First-principles data

[optPBE-vdW] HfZrIr3Ni3 (Pmmm), 2 + 2 superlattice: density of states within about 0.4 eV of the Fermi energy = 0.807 states/eV per atom
[r2SCAN+SOC] SnTi3N (Cmcm): density of states within about 0.4 eV of the Fermi energy = 0.594 states/eV per atom
[HISS] Zr2SiGe3 (Amm2): density of states within about 0.4 eV of the Fermi energy = 0.531 states/eV per atom
[optB86b-vdW] Y2SiGe (Amm2), 1:1 superlattice: density of states within about 0.4 eV of the Fermi energy = 0.533 states/eV per atom
[DFT (PBEsol)] AuAg2Pt2Ba (Cccm): density of states within about 0.4 eV of the Fermi energy = 0.381 states/eV per atom, arithmetic mean of the Voigt and Reuss shear moduli = 43.87 GPa, polycrystalline Young's modulus (Hill) = 116.5 GPa, max. Γ phonon freq. (computed cell) = 218.5 cm⁻¹, Poisson's ratio (Voigt–Reuss–Hill average) = 0.328, polycrystalline longitudinal elastic wave velocity vl = 3.654 km s⁻¹
[vdW-DF2] C15 ZrV2 (Fd-3m): density of states within about 0.4 eV of the Fermi energy = 2.122 states/eV per atom, arithmetic mean of the Voigt and Reuss shear moduli = 8.33 GPa, polycrystalline Young's modulus (Hill) = 24.47 GPa, elastic stiffness coefficient c11 = 142.2 GPa, elastic stiffness coefficient c12 = 122.7 GPa, elastic stiffness coefficient c44 = 7.51 GPa; vs expt.: Young's modulus 54.5 GPa (resonant ultrasound spectroscopy)
[DFT (r2SCAN)] CuRuPdHf (P4/mmm), 1:1 superlattice: density of states within about 0.4 eV of the Fermi energy = 0.565 states/eV per atom
[BEEF-vdW] Cr5W (Cmmm): density of states within about 0.4 eV of the Fermi energy = 0.769 states/eV per atom
[hybrid DFT (HSE06)] MnP-type PdSi (Pnma): density of states within about 0.4 eV of the Fermi energy = 0.207 states/eV per atom
[DFT (PBEsol)] BSiGeAs (P-4), 2 + 2 superlattice: density of states within about 0.4 eV of the Fermi energy = 0.060 states/eV per atom
[DFT (PBEsol)] Ti2ZnO (Cmcm): density of states within about 0.4 eV of the Fermi energy = 0.701 states/eV per atom
[DFT (r2SCAN)] Ir4PdV (C2/m): density of states within about 0.4 eV of the Fermi energy = 0.997 states/eV per atom
[DFT (r2SCAN)] CuAg (R-3m): density of states within about 0.4 eV of the Fermi energy = 0.273 states/eV per atom
[DFT (LDA)] Pt3Nb (I4/mmm): density of states within about 0.4 eV of the Fermi energy = 0.577 states/eV per atom
[DFT (r2SCAN)] CuCo4Fe3 (P4/mmm): density of states within about 0.4 eV of the Fermi energy = 0.510 states/eV per atom, spin polarization P close to the Fermi level = -46.67 %, maximum local spin moment = 2.949 μ_B
[DFT (r2SCAN)] PdNiCo4Zr4 (Pmmm), 1:1 superlattice: density of states within about 0.4 eV of the Fermi energy = 0.973 states/eV per atom
[DFT (LDA)] Ti4TeSSe6 (Pm): density of states within about 0.4 eV of the Fermi energy = 0.421 states/eV per atom
[rVV10] TaNbSe2S2 (Cm), 1 + 1 superlattice: density of states within about 0.4 eV of the Fermi energy = 0.531 states/eV per atom
[DFT (PBEsol)] MgZnPd6Cu4 (P-3m1), 2 + 2 superlattice: density of states within about 0.4 eV of the Fermi energy = 0.273 states/eV per atom
[DFT (r2SCAN)] TiRb2Cl5 (P4/mmm): density of states within about 0.4 eV of the Fermi energy = 0.275 states/eV per atom, spin polarization P close to the Fermi level = 99.99 %, maximum local spin moment = 0.875 μ_B
[optPBE-vdW] Cd3Zn3Co2Mg4 (R-3m), 1:1 superlattice: density of states within about 0.4 eV of the Fermi energy = 0.527 states/eV per atom, spin polarization P close to the Fermi level = -10.24 %, maximum local spin moment = 0.523 μ_B
[AM05] TiRh4Cd2Al (P4/mmm): density of states within about 0.4 eV of the Fermi energy = 0.302 states/eV per atom
[DFT (LDA)] CuInRb2Cl6 (Fm-3m): density of states within about 0.4 eV of the Fermi energy = 0.242 states/eV per atom
[hybrid DFT (HSE06)] BiInMnZr6 (P-6): density of states within about 0.4 eV of the Fermi energy = 0.755 states/eV per atom